Simulation summary

According to DFT (PBEsol), tetragonal V3Fe2 [#123] (remark: doubtful) has a magnetic moment per atom of 0.2 μB/atom.

According to PET-MAD-S 1.6 (machine-learned potential), orthorhombic Hf3TiC3N [#38] has a volume per atom of 12 Å^3/atom.

At the SevenNet-0 (machine-learned potential) level, Co2AgCu2 [R-3m] shows a heat of formation of 0.3 eV/atom.

According to HSE06 hybrid DFT, NiAs-type PtSn [#194] has an electronic DOS in a window of about ±0.2 eV centered on the Fermi energy of 0.299 states/eV per atom and an average band velocity magnitude at EF of 12.25 10⁵ m/s.

According to r2SCAN meta-GGA, tetragonal Nb2CrAg [#123] has a heat of formation of 0.3 eV/atom.

According to r2SCAN meta-GGA, Ni2AgCu2Al5 [C2/m] (-1.2% biaxial strain in the (010) plane) has a volume per atom of 14 Å^3/atom.

At the HSE06 hybrid DFT level, rhombohedral Rb2KHg3Bi2 [#166] shows an electronic DOS in a window of about ±0.2 eV centered on the Fermi energy of 0.588 states/eV per atom.

At the DFT (PBEsol) level, orthorhombic FePd3 [#59] (two-up, two-down spin sequence) shows a magnetic moment per atom of 0.0 μB/atom. As measured, FePd3 (Pm-3m) has a net moment of 1.1 μB/atom (reduced to 0 K, by magnetic induction measurements).

According to HSEsol, rhombohedral Sn4ZnSeTe4 [#160] has a calculated bandgap energy of 0.0 eV.

At the r2SCAN meta-GGA level, monoclinic NbW2Mo4 [#12] (uniaxial strain ∥ [001]: -1.6%) shows an electronic DOS in a window of about ±0.2 eV centered on the Fermi energy of 0.447 states/eV per atom and a uniaxial stress (+ tensile, − compressive) of -5.088 GPa.

At the BEEF-vdW level, MnFe2Pt2Co5 [P4/mmm] shows an electronic DOS in a window of about ±0.2 eV centered on the Fermi energy of 0.857 states/eV per atom, a spin polarisation near the Fermi level of -55.65 % and a largest local spin magnetic moment μ_spin of 3.287 μB.

At the SevenNet-l3i5 (machine-learned potential) level, Cr4TiSe8 [P-3m1] shows a bulk modulus B0 of 48 GPa.

At the DFT (PBEsol) level, tetragonal NbNiCo2 [#123] shows a heat of formation of -0.3 eV/atom.

According to r2SCAN meta-GGA, tetragonal Tl2AsBi [#122] has a heat of formation of 0.1 eV/atom.

At the PET-MAD-S 1.6 (machine-learned potential) level, monoclinic GeGa2S4 [#12] shows a heat of formation of -0.5 eV/atom.

According to DFT (PBEsol), tetragonal IrRh6In [#123] has an electronic DOS in a window of about ±0.2 eV centered on the Fermi energy of 0.883 states/eV per atom.